Fr2NbSeCl5 in I4mm | r2SCAN+D3(BJ)-ATM | hole mass (harmonic mean over directions): 1.596 m_e
CsRb2InBr2Cl2 in P2/m | SCAN+rVV10 | volume: 38.5 Å³/atom
intermetallic Sr2PdCu in R3m | r²SCAN | elastic Debye temperature: 161.8 K
Sr5SSe4 in I4/mmm, at a pressure of 1 GPa | r²SCAN | volume: 29.6 Å³/atom
calcium copper germanide (CaCuGe) in P63/mmc | LDA (remark: doubtful: it relaxed to a cell whose proportions differ from the given one's by over 8%) | formation energy: -0.45 eV/atom
ThCr2Si2-type SrCo2Si2, +0.5% equibiaxial strain in (001) | PBEsol | computed band gap: 0.00 eV
intermetallic TiIr7 in Fm-3m | PBEsol | lowest optical phonon at the zone centre (negative if imaginary): 104.1 cm⁻¹ | electron-phonon coupling constant λ: 0.295 | electrons' mean free path at 300 K: 9.804 nm
Nb2Mo2Se5Te3 in P3m1 | HSE06 | density of states within about 0.4 eV of the Fermi level: 0.126 states/eV per atom | spin polarisation near the Fermi level: -41.90 % | largest spin moment on one atom: 0.627 μB
Zr5Li in P4/mmm | PBEsol | resistivity at 300 K: 77.0 μΩ cm
intermetallic BaMgAg2In in I-4m2 | r²SCAN | volume: 26.6 Å³/atom
Li2AgAuSnS4 in I222 | LDA (remark: doubtful) | hole mass (harmonic mean over directions): 0.401 m_e
Al4CS2O2 in Cmc21 | HSE06 | highest zone-centre vibration of the computed cell: 851.6 cm⁻¹
strontium copper hydride (SrCuH3) in Cmc21 | PET-OMAD-S (machine-learned potential) | bulk modulus: 45 GPa
Y2AgAu in Fm-3m | r²SCAN | density of states within about 0.4 eV of the Fermi level: 0.613 states/eV per atom
B2CSe in I-42d | r²SCAN (remark: without LO-TO splitting) | highest zone-center phonon: 966 cm-1
half-Heusler TiFeTe | r²SCAN | lattice constant a: 5.844 Å | density: 7.700 g/cm³ | mean distance to the nearest neighbour: 2.530 Å
tin sulfide (SnS2) in R-3m, +1.6% equibiaxial strain in (0001) | HSE06+D3(BJ) (remark: without LO-TO splitting) | highest zone-center phonon: 365 cm-1 [experimental value: unstrained SnS2 (P-3m1): highest zone-centre phonon 339 cm⁻¹ (single crystal, room-temperature far-infrared reflectivity)]
intermetallic Ti2Au3 in C2/m | LDA (VWN) | magnetic moment: 0.14 μB/atom
VMoF6 in R-3 | HISS | volume: 14.2 Å³/atom
indium gallium aluminum phosphide (In2Ga3AlP6) in P-4m2 | PBEsol | computed smallest direct gap: 1.190 eV
MgZnCuInS4 in I-4 | LDA | hole mass (harmonic mean over directions): 0.403 m_e | shear modulus (Hill average): 26.81 GPa | Young's modulus (Hill average): 72.17 GPa | highest zone-centre vibration of the computed cell: 361.1 cm⁻¹ | energy of mixing from Mg2CuInS4 and Zn2CuInS4 in the I-42m structure: 0.798 meV/atom | Poisson's ratio (Hill average): 0.346
intermetallic V3Ag4 in P6/mmm | PBEsol | lowest optical phonon at the zone centre (negative if imaginary): 90.89 cm⁻¹ | resistivity from phonons at 300 K (in the basal plane): 37.06 μΩ cm | resistivity from phonons at 300 K (along c): 58.99 μΩ cm | electron-phonon coupling constant λ: 0.797 | electrons' mean free path at 300 K: 4.025 nm
SnPb3Ge4Si4 in P1 | WC (remark: doubtful: it includes the strain energy of another functional's geometry) | energy of mixing from SnGeSi and PbGeSi in the C2/m structure: 3.876 meV/atom
L21 YPd2In | PBEsol | volume: 18.7 Å³/atom